Ni2AlAs in #26, +1% biaxial strain in the (100) plane
functional: PBEsol
average volume per atom: 13.1 A^3/atom

Ta2Mo in P-3m1
functional: PET-OMAD-S (machine-learned potential)
average volume per atom: 16.8 A^3/atom

Hf4RhNi in F-43m
functional: PBE
average volume per atom: 18.8 A^3/atom

hexagonal Co2Ge in P63/mmc
functional: PBEsol
average volume per atom: 11.1 A^3/atom

AlVO2Se2 in P-6m2, at 4 GPa
functional: PBE+D3(BJ)
average volume per atom: 13.8 A^3/atom

Bi2O2Se in #139, +4.5% uniaxial strain along [001]
functional: PBE+D3(BJ)
average volume per atom: 19.3 A^3/atom
measured: unstrained Bi2O2Se (I4/mmm): volume = 18.49 Å³/atom (diffraction)

ScGa2AlO6 in #8, at 2.5 GPa
functional: SevenNet-0+D3(BJ) (machine-learned potential)
average volume per atom: 10.3 A^3/atom

BaEuCuSi3 in #70
functional: PBE+U
average volume per atom: 23.8 A^3/atom

high-temperature clinoenstatite (MgSiO3) in #15, -2% uniaxial strain along [010]
functional: rigid-ion Morse (force field)
average volume per atom: 10.9 A^3/atom
measured: unstrained MgSiO3 (Pbca): volume = 10.42 Å³/atom (diffraction)

SiSn in #186
functional: revPBE
average volume per atom: 28.4 A^3/atom

BaCaZr2O6 in #65
functional: rigid-ion Morse (force field)
average volume per atom: 14.2 A^3/atom

MoNi in #123
functional: PET-OMat-S (machine-learned potential)
average volume per atom: 13.1 A^3/atom

HfSiO4 in #150
functional: r²SCAN
average volume per atom: 20.0 A^3/atom
measured: HfSiO4 (I41/amd): volume = 10.73 Å³/atom (diffraction)

In5Sb4As in #160, -1.5% uniaxial strain along [0001]
functional: PET-OMat-S (machine-learned potential)
average volume per atom: 34.9 A^3/atom

Al3In in #139, -2% biaxial strain in the (001) plane
functional: PET-OMat-S (machine-learned potential)
average volume per atom: 19.0 A^3/atom

TaMoTe4 in #10
functional: rVV10
average volume per atom: 27.5 A^3/atom